DFT results

[r²SCAN] Hf6W3Mo2Re6Zn (C2, no. 5): volume = 17.4 Å3/atom
[r²SCAN] NiIrAsSe3 (Pc, no. 7): volume = 18.0 Å3/atom
[HSE06] LaLuTiO5 (Pnma, no. 62): volume = 14.1 Å3/atom
[r²SCAN+rVV10] CuHgAlTe3 (C222, no. 21): volume = 29.4 Å3/atom
[r²SCAN+D4] Bi(OH)2F (Pmmn, no. 59): volume = 10.7 Å3/atom
[r²SCAN] La3YSi4O14 (P1, no. 1): volume = 14.3 Å3/atom
[r²SCAN+rVV10] sodium yttrium sulfide (R-3m, no. 166): volume = 22.3 Å3/atom [measured: volume = 22.49 Å³/atom (302 K, diffraction)]
[r²SCAN] Sr4LaBiSe4 (I4/m, no. 87): volume = 32.4 Å3/atom
[r²SCAN] Sm3TaN4 (C2/c, no. 15): volume = 14.2 Å3/atom
[r²SCAN] Pd5Ga2Ge (Pbam, no. 55): volume = 14.8 Å3/atom
[r²SCAN] KYPt4 (P6/mmm, no. 191): volume = 23.4 Å3/atom
[r²SCAN+rVV10] Li6AcSb3 (R-3m, no. 166): volume = 21.6 Å3/atom
[r²SCAN] Ta3Nb3Pb2 (P4mm, no. 99): volume = 21.2 Å3/atom
[r²SCAN] Ag11AuV12F72 (P2/m): volume = 14.3 Å3/atom
[r²SCAN] MgHf7S12 (C2/m, no. 12), no spin: volume = 20.2 Å3/atom
[r²SCAN] Nb2Ag2Hg7Pb5S4 (Pm): volume = 24.6 Å3/atom
[HSE06] TlBa15W7TcO40 (Cm, no. 8): volume = 15.4 Å3/atom
[r²SCAN+rVV10] LiNbMoO6 (P-421m, no. 113): volume = 11.1 Å3/atom
[r²SCAN] V15RhB16 (Pmm2, no. 25): volume = 9.0 Å3/atom
[r²SCAN] Ti2Pt3AuAl14 (Amm2, no. 38): volume = 16.7 Å3/atom
[r²SCAN+rVV10] Li2Mo3Te4 (R3, no. 146): volume = 22.8 Å3/atom
[HSE06+D3] TlYSe2 (I4/mcm, no. 140): volume = 27.4 Å3/atom
[r²SCAN] Mg4Zn5Ga4Sn2O18F2 (I-4, no. 82): volume = 10.9 Å3/atom
[r²SCAN+rVV10] Ir2BiSb5 (C2/m, no. 12): volume = 25.6 Å3/atom
[r²SCAN] Ti2Os3Si (P63/mmc, no. 194): volume = 14.9 Å3/atom
[r²SCAN+rVV10] KLi2Sb (Fm-3m, no. 225): volume = 23.0 Å3/atom
[PBEsol] CeZr5C4N2 (P21/m, no. 11): volume = 13.0 Å3/atom
[r²SCAN+U] PbCu6MnW8O32 (P1): volume = 11.6 Å3/atom
[r²SCAN] ReMnCo2 (Cmcm, no. 63): volume = 12.5 Å3/atom
[r²SCAN+U] FeAl12Mo11O36 (Cm, no. 8): volume = 11.9 Å3/atom
[r²SCAN] Nb2CBi (P-3m1, no. 164): volume = 18.2 Å3/atom
[r²SCAN] Pt4AlGe3 (Pm, no. 6): volume = 16.1 Å3/atom